DFT results

| formula | symmetry | case | method | remark | result | expt. |
|---|---|---|---|---|---|---|
| ordered W0.25Mo0.75O3 | Pm, No. 6 | - | optB88-vdW | - | calculated band-gap energy 1.5 eV | - |
| Co2Pd | Immm | -1.5% biaxial strain in the (001) plane | MEAM (force field) | - | E(ε) − E(0) 7.152 meV/atom; direction-averaged in-plane stress σip (positive for tension) -6.103 GPa | - |
| NbP | P-6m2, No. 187 | - | SevenNet-l3i5 (machine-learned potential) | - | Hill-averaged shear modulus GH 125.4 GPa; E_VRH 307.1 GPa; relative energy E_rel (reference: I41md structure) -29.01 meV/atom; Poisson's ratio (Hill) 0.225; polycrystalline P-wave velocity 7.427 km s⁻¹; S-wave velocity of the polycrystalline material 4.425 km s⁻¹ | - |
| ordered PbS0.5Se0.5 | C2/m, No. 12 | (001) plane strained biaxially by +2% | PET-MAD-S 1.6 (machine-learned potential) | - | E(ε) − E(0) 6.166 meV/atom; direction-averaged in-plane stress σip (positive for tension) 1.728 GPa | - |
| Sc2InN3 | P-3m1 | - | DFT-PBE | - | εs 50 | - |
| Ge3SSeTe | Cm | +6.75% shear strain between [010] and [001] | DFT-PBE | - | E(ε) − E(0) 15.21 meV/atom; shearing stress 2.923 GPa | - |
| InN7Sc4Y2 | R3m, No. 160 | +3% biaxial (11-20) strain at constant perpendicular cell length | DFT-PBE | - | mean nearest-neighbour distance 2.351 Å; minimum first-shell coordination distance d_min of N 2.299 Å; distance from N to its farthest first-shell neighbor 2.468 Å | - |
| Ta4RuS8 | P-3m1 | -1.5% biaxial strain in the (0001) plane | PBE+D3(BJ) | - | length of lattice vector a 3.274 Å; c-axis length 23.69 Å; ρ 8.164 g/cm^3; mean nearest-neighbour distance 2.438 Å; minimum first-shell coordination distance d_min of Ru 2.374 Å; distance from Ru to its farthest first-shell neighbor 2.374 Å | - |
| alpha-quartz O2Si | - | - | PET-OMAD-S (machine-learned potential) | - | cell volume per atom 13 A^3/atom | volume 12.58 Å³/atom (diffraction) |
| Co2HfPdSi4 | Pm, No. 6 | - | DFT-PBE | - | average DOS within approximately ±0.2 eV of the Fermi level 0.448 states/eV per atom | - |
| LaO3Sc | C2/m, No. 12 | (100) plane strained biaxially by -0.5% | DFT-r2SCAN | - | distance from Sc to its farthest first-shell neighbor 2.212 Å; ε⊥ (normal to the (100) plane) 0.463 % | - |
| PbSiAs2 | P3m1 | - | optB88-vdW | - | cell volume per atom 30 A^3/atom | - |
| NaAgClBr | R3m | - | MACE-MPA-0 (machine-learned potential) | - | cell volume per atom 25 A^3/atom | - |
| cubic Br3CsSn | Pm-3m, No. 221 | - | DFT-PBEsol | - | cell volume per atom 38 A^3/atom | - |
| In3N4Y | Cmmm, No. 65 | (100) plane strained biaxially by -1.5% | DFT-PBE | - | cell volume per atom 13 A^3/atom | - |
| cubic diamond (C) | - | at 1.5 GPa | DFT-HSE06 | - | calculated smallest direct gap 7.089 eV | C (Fd-3m) at ambient pressure: smallest direct gap 7.3 eV (ultraviolet reflectance with Kramers-Kronig analysis) |
| Co3Fe2Ni3 | P4mm, No. 99 | - | PET-OMat-S (machine-learned potential) | - | cell volume per atom 11 A^3/atom | - |
| Ba2AlTaO6 | P4/mmm | -1% biaxial strain in the (100) plane | PET-OMat-S (machine-learned potential) | - | cell volume per atom 13 A^3/atom | - |
| C3Si | P-4m2, No. 115 | +4.5% biaxial (001) strain at constant perpendicular cell length | DFT-PBEsol | - | mean nearest-neighbour distance 1.741 Å; minimum first-shell coordination distance d_min of C 1.700 Å; distance from C to its farthest first-shell neighbor 1.865 Å | - |
| Hg2Pt | P4/mmm, No. 123 | ε_[110] = -1.5%, uniaxial | DFT-r2SCAN | - | length of lattice vector a 4.777 Å; c-axis length 2.961 Å; ρ 14.65 g/cm^3; mean nearest-neighbour distance 2.810 Å; minimum first-shell coordination distance d_min of Pt 2.810 Å; distance from Pt to its farthest first-shell neighbor 2.961 Å | unstrained Hg2Pt (Hg2Pt type, tetragonal, P4/mmm): a = 4.675, c = 2.918 Å, density 15.6 g/cm³ (calculated from lattice parameters) |
| Mn2O7P2 | P2_1/c, No. 14 | (001) plane strained biaxially by -0.8% | MACE-MPA-0 (machine-learned potential) | not the ground state | E(ε) − E(0) 0.731 meV/atom; direction-averaged in-plane stress σip (positive for tension) -1.231 GPa | - |
| Cd3Se2Te | P3m1, No. 156 | ordering with P3m1 symmetry, 17% of pairs unlike | PET-OMat-S (machine-learned potential) | - | configurational energy relative to the ordered P3m1 structure containing 33% unlike pairs -0.537 meV/atom | - |
| In2AlN3 | Cmc21 | - | DFT-PBE | - | length of lattice vector a 10.29 Å; unit-cell edge length b 5.924 Å; c-axis length 5.500 Å; ρ 5.914 g/cm^3; mean nearest-neighbour distance 1.998 Å | - |
| MnTe | Cmc21 | - | vdW-DF2 | - | calculated band-gap energy 1.4 eV | MnTe (NiAs type, P63/mmc): band gap 1.3 eV (bulk crystal) |
| ordered Cd0.5Zn0.5Ga2O4 | C2/m, No. 12 | (001) plane strained biaxially by +1% | PBE+D3(BJ) | doubtful | hole effective mass mh* harmonically averaged over directions 1.658 m_e | - |
| As2Ga5P4Sb | Cm, No. 8 | - | PET-OMat-S (machine-learned potential) | without LO-TO splitting | highest-frequency Γ mode without LO–TO splitting 352 cm^-1 | - |
| ordered Al0.5Ga0.5As | P-4m2, No. 115 | (001) plane strained biaxially by -0.8% | DFT-PBE | - | calculated band-gap energy 0.9 eV | - |
| alpha-OPb | - | - | rev-vdW-DF2 | - | calculated band-gap energy 1.3 eV | band gap 1.94 eV (an indirect gap, at 300 K, by optical absorption, on a single crystal) |
| B20 CoSi | P213 | -3% uniaxial strain along [110] | PET-MAD-S 1.6 (machine-learned potential) | - | cell volume per atom 10 A^3/atom | - |
| AsS3Tl3 | R3m, No. 160 | at 0.5 GPa | PET-OMAD-S (machine-learned potential) | - | cell volume per atom 25 A^3/atom | AsS3Tl3 (R3m) at ambient pressure: volume 26.41 Å³/atom (diffraction) |
| MoTe4Ti | P-6m2, No. 187 | - | rev-vdW-DF2 | - | cell volume per atom 26 A^3/atom | - |
| Sc4AlN5 | Immm | +1.6% biaxial strain in the (010) plane | DFT-PBEsol | doubtful: the gap is so narrow that the bands may be crossed or inverted | calculated smallest direct gap 0.633 eV | - |